DFT results

formula; symmetry; case; theory; remark; result; experiment
boron iodide; #176; at 4 GPa; HSE06+D3; -; "lattice parameter a 6.555 Å; cell parameter along the c axis 6.569 Å; density ρ 5.319 g/cm3; mean nearest-neighbour (NN) spacing 2.093 Å; smallest first-neighbour distance of iodine 2.093 Å; longest center-to-vertex distance in the I coordination polyhedron 2.093 Å"; BI3 (P63/m) at ambient pressure: a = 6.997, c = 7.261 Å (diffraction), density 3.96 g/cm³ (298 K)
Au5Cr; #65; -1.2% [010] uniaxial strain; GGA-PBEsol; -; cell volume per atom 16.9 Å³/atom; -
Mo3SSe5; Cm; +1.5% biaxial strain in the (001) plane, other dimensions held; HSE06+D3(BJ); -; calculated VBM–CBM gap 1.39 eV; -
CuBi; Pmma; -; r²SCAN+D3(BJ); -; cell volume per atom 21.4 Å³/atom; -
TaAl2KO6; #148; -; SCAN; doubtful; reciprocal of the direction-averaged inverse hole effective mass 1.983 m₀; -
Pt2Nb; #71; -; r²SCAN; -; cell volume per atom 15.8 Å³/atom; volume 15.60 Å³/atom (diffraction)
ZnMgCa2N; #123; -; SevenNet-l3i5 (machine-learned potential); -; cell volume per atom 20.3 Å³/atom; -
LaTa2Ge2; I4/mmm; -; rMS-RPBEl; -; E_form -0.55 eV/atom; -
VBi2AsO8; #82; cell parameters taken from Y2VAsO8; GGA-PBEsol; -; "strong-absorption onset (α = 10 μm⁻¹) 2.246 eV; R(589 nm) 28.22 %; refractive index n (λ = 589 nm) 3.258; optical extinction coefficient at a wavelength of 589 nm 0.157; refractive index n (λ = 193 nm) 2.558; optical extinction coefficient at a wavelength of 193 nm 1.404"; -
barium iron tantalate; #123; under biaxial strain of -0.8% in the (001) plane; BLYP; not the ground state; cell volume per atom 14.3 Å³/atom; -
Ba4Al6O12Te; I-43m; -; WC; -; calculated direct band gap 2.654 eV; -
AlInP2; #115; +2% [001] uniaxial strain; MACE-MPA-0 (machine-learned potential); -; "strain energy 1.967 meV atom⁻¹; stress along the uniaxial loading direction (positive for tension) 1.337 GPa"; -